Computed values

orthorhombic Al₂Mn (Fddd); GGA-PBEsol; mean density of states in a window of roughly ±0.4 eV centred on E_F: 0.596 states/eV per atom; spin polarisation near the Fermi level: -58.38 %; maximum site-projected spin moment: 1.161 μB
BaSr2Zn4 (Immm), (100) surface, 4.4 Å film; GGA-PBEsol; surface energy: 0.6 J m⁻²
tetragonal ordered Mg₀.₅Zn₀.₅Zr₂ (P4/mmm), Hf replacing Zr (next to 4 Mg and 8 Zr), 1 in every 16 substituted; GGA-PBEsol; ΔE_sub: 0.1 eV
triclinic AlMn₃Te₆ (P1), P replacing Te (next to 5 Mn), 1 in every 18 substituted; HSE03; net spin magnetization integrated over the cell: 35.03 μB; maximum site-projected spin moment: 4.247 μB
monoclinic O₈Ta₂Zn₃ (C2/c), Sc replacing Zn (site 2 of 2), 1 in every 6 substituted; HISS; calculated largest gap near E_F: 4.607 eV; calculated energy gap between occupied and unoccupied states: 1.690 eV; net spin magnetization integrated over the cell: 1 μB; vs measured: undoped O8Ta2Zn3 (C2/c): band gap = 4.5 eV (powder, UV-Vis diffuse reflectance)
hexagonal ordered W₀.₇₅Mo₀.₂₅S₁.₅Se₀.₅ (P6̄m2), neutral W on the Se site, 36-atom supercell; r2SCAN+rVV10 (remark: doubtful: the moment doesn't fit the electron count, so bands are partly filled on this k-mesh); calculated energy gap between occupied and unoccupied states: 0.000 eV
monoclinic MnNiS₄ (C2/m), free-standing 2D crystal, 2 monolayers; MS-PBEl; E_vac − E_VBM: 5.7 eV
tetragonal NbPdRh₂ (P4/mmm), Zn replacing Pd, 1 in every 8 substituted; DFT-LDA; mean density of states in a window of roughly ±0.4 eV centred on E_F: 0.596 states/eV per atom
monoclinic C₆Nb₂Sc₃Ta (C2/m); rev-vdW-DF2; calculated band gap E_g: 0.0 eV
CaTe3O8 (C2/c), P substituting for O (site 2 of 4), 1 in 16; DFT-LDA; calculated energy gap between occupied and unoccupied states: 0.098 eV
Sc3TiN4 (Cmmm), neutral Sc vacancy (site 1 of 2), 32-atom cell, from the pure elements; r²SCAN; E_f: 4.8 eV
Ti6Bi2N (P-3m1), (0001) surface, 9.6 Å film; HSE; calculated band gap E_g: 0.0 eV
monoclinic lanthanum scandate(001) surface (P2₁/m), thickness t = 19.2 Å; r²SCAN; E_vac − E_CBM: 1.6 eV
Ca3ZnMnO6 (R-3c); HSE (remark: not the ground state); calculated largest gap near E_F: 4.296 eV; calculated energy gap between occupied and unoccupied states: 4.296 eV; maximum site-projected spin moment: 2.728 μB; vs measured: ordered moment = 2.36 μB (for Mn, at 5 K, by neutron diffraction, on a powder)
trigonal BiCdCl₆K(112̄0) surface (P312), thickness t = 3.5 Å; HSE; calculated smallest valence-to-conduction band gap at the same k-point: 3.956 eV
WAs2 (C2/m), Ge substituting for As (6-fold site), 1 in 24; HSE (remark: doubtful: it includes the strain energy of another functional's geometry); ΔE_sub: -0.1 eV
ZnSiN2 (I-42d), Cu substituting for Zn, 1 in 10; HSE (remark: doubtful); calculated largest gap near E_F: 2.450 eV
orthorhombic AsTe₃Y₄ (Cmmm), Ni replacing As, 1 in every 4 substituted; HSEsol; mean density of states in a window of roughly ±0.4 eV centred on E_F: 0.365 states/eV per atom
tetragonal Ni₃PtSi₂ (P4mm); WC; mean density of states in a window of roughly ±0.4 eV centred on E_F: 0.248 states/eV per atom
rhombohedral C₂LiO₆Sc (R3̄), Ge replacing C, 1 in every 8 substituted; HISS; calculated largest gap near E_F: 6.463 eV; calculated energy gap between occupied and unoccupied states: 6.463 eV
monoclinic ordered In₀.₄Ga₀.₄Al₀.₂N (Cm), As replacing N (next to 2 Ga and 2 In), 1 in every 25 substituted; HSE; lattice parameter a: 11.04 angstrom; cell length b: 3.313 angstrom; unit-cell parameter c: 8.168 angstrom; ⟨d⟩ from the doped site to its 4 NNs: 2.360 angstrom; atomic volume change ΔΩ/Ω_0: 2.743 %
TiMn2Sb (Fm-3m); r²SCAN (remark: doubtful); second-order elastic constant C12: 95.87 GPa; second-order elastic constant C44: 76.73 GPa; maximum site-projected spin moment: 3.458 μB; ν (Hill average): 0.358; longitudinal sound speed in the polycrystalline material: 4.432 km s⁻¹; transverse wave speed c_T in a polycrystalline solid: 2.083 km s⁻¹
tetragonal Al₅Co₄Fe (P4/mmm); GGA-PBEsol; lattice parameter a: 2.824 angstrom; unit-cell parameter c: 14.15 angstrom; ρ_calc: 6.277 g/cc; average nearest-neighbour interatomic distance: 2.439 angstrom; shortest nearest-neighbor distance: 2.434 angstrom
rhombohedral HfP₂Y(112̄0) surface (R3̄m), thickness t = 3.8 Å; DFT-LDA (remark: doubtful); mean density of states in a window of roughly ±0.2 eV centred on E_F: 0.520 states/eV per atom
monoclinic CuScSrTe₃ (P2₁/m); r2SCAN+rVV10; harmonic average of the effective mass of holes over crystal directions: 0.441 mₑ
tetragonal Cu₃Ni (P4/mmm), neutral O interstitial defect, 32-atom supercell; r2SCAN+rVV10; mean density of states in a window of roughly ±0.4 eV centred on E_F: 0.657 states/eV per atom
InSe₂, neutral Se vacancy (next to 3 In) in a sheet, 24-atom supercell; GGA-PBEsol (remark: doubtful); net spin magnetization integrated over the cell: 0.432 μB; maximum site-projected spin moment: 0.048 μB
CaFeCoC2 (I-4m2), (100) surface, 10.2 Å film; DFT-LDA (remark: doubtful: it includes the strain energy of another functional's geometry); surface energy: 2.6 J m⁻²
tetragonal Pd₄RhZn₅ (P4/mmm); HISS; mean density of states in a window of roughly ±0.2 eV centred on E_F: 0.205 states/eV per atom
tetragonal Fe₄Pd₅ (I4/mmm); MEAM (force field) (remark: doubtful: the cell is unstable against strain in DFT); second-order elastic constant C44: 68.94 GPa; ν (Hill average): 0.378; longitudinal sound speed in the polycrystalline material: 4.758 km s⁻¹; transverse wave speed c_T in a polycrystalline solid: 2.106 km s⁻¹; Debye temperature from elastic constants: 295.6 K
tetragonal IrNb₂Pd(110) surface (P4/mmm), thickness t = 6.0 Å; HSE; mean density of states in a window of roughly ±0.2 eV centred on E_F: 0.535 states/eV per atom
orthorhombic Cd₅Te₆Zn (I222), Sb replacing Te (next to 3 Cd and 1 Zn), 1 in every 12 substituted; vdW-DF3-opt1 (remark: doubtful: it includes the strain energy of another functional's geometry); ΔE_sub: 1.2 eV